In the lab, MgCr2O4 (Fd-3m) shows a volume of 10.33 Å³/atom (diffraction). LAK predicts that magnesium chromite (space group Fd$\bar{3}$m, #227) has a V/N of 10.6 Å^3/atom.
In experiments on IrAs3 (Im-3), the volume is 18.97 Å³/atom (diffraction). revTPSS gives iridium triarsenide (space group Im$\bar{3}$, #204) a V/N of 19.1 Å^3/atom.
In the lab, ZnGeP2 (I-42d) shows a volume of 20.05 Å³/atom (diffraction). GGA-PBE gives chalcopyrite-type zinc germanium phosphide a V/N of 20.5 Å^3/atom.
In the lab, YB4 (P4/mbm) shows a volume of 10.16 Å³/atom (diffraction). MACE-MPA-0 (a learned potential that was trained on PBE), at its own relaxed structure and not DFT's predicts that yttrium tetraboride (space group P4/mbm, #127) has a V/N of 10.2 Å^3/atom.
In experiments on GaNb4S8 (F-43m), the volume is 19.15 Å³/atom (50 K, diffraction). rev-vdW-DF2 gives GaNb$_{4}$S$_{8}$ (space group F$\bar{4}$3m, #216) a V/N of 19.2 Å^3/atom.
Experimentally, AuSe (C2/m) has a volume of 23.02 Å³/atom (diffraction). AM05 predicts that gold monoselenide (space group C2/m, #12) has a V/N of 24.9 Å^3/atom.
Experiment gives WCl6 (R-3) a volume of 25.50 Å³/atom (diffraction). rVV10 gives tungsten hexachloride (space group R$\bar{3}$, #148) a V/N of 25.1 Å^3/atom.
Experimentally, ZrAg (P4/nmm) has a volume of 19.85 Å³/atom (diffraction). r2SCANh gives B11 ZrAg (space group P4/nmm, #129) a V/N of 20.0 Å^3/atom.
In experiments on K3SmAs2S8 (C2/c), the volume is 27.49 Å³/atom (220 K, diffraction). r2SCAN+rVV10 gives monoclinic K3SmAs2S8 (space group C2/c, #15) a V/N of 27.0 Å^3/atom.
In the lab, Cu3Au (Pm-3m) shows a volume of 13.08 Å³/atom (diffraction). revPBE gives L12 Cu$_{3}$Au (space group Pm$\bar{3}$m, #221) a V/N of 13.8 Å^3/atom.
Measurements on Mo2S3 (P21/m) find a volume of 16.48 Å³/atom (diffraction). B3LYP gives molybdenum sesquisulfide (space group P2$_{1}$/m, #11) a V/N of 17.4 Å^3/atom.
Measurements on Si (Fd-3m) find a volume of 20.02 Å³/atom (300 K, diffraction). AM05 predicts that diamond cubic silicon has a V/N of 20.1 Å^3/atom.
In experiments on Pd2MnSn (Fm-3m), the volume is 16.25 Å³/atom (diffraction). PET-OMATPES (a learned potential that was trained on r2SCAN), at its own relaxed structure and not DFT's predicts that L21 Pd$_{2}$MnSn has a V/N of 16.3 Å^3/atom.
In experiments on V5Si3 (I4/mcm), the volume is 13.21 Å³/atom (diffraction). optB88-vdW gives pentavanadium trisilicide (space group I4/mcm, #140) a V/N of 13.1 Å^3/atom.
Experiment gives Th2S3 (Pnma) a volume of 23.61 Å³/atom (diffraction). HSE06+D3 predicts that thorium sesquisulfide (space group Pnma, #62) has a V/N of 22.2 Å^3/atom.
In experiments on KBO2 (R-3c), the volume is 14.37 Å³/atom (diffraction). PET-MAD (a learned potential that was trained on r2SCAN), at its own relaxed structure and not DFT's predicts that potassium metaborate (space group R$\bar{3}$c, #167) has a V/N of 14.2 Å^3/atom.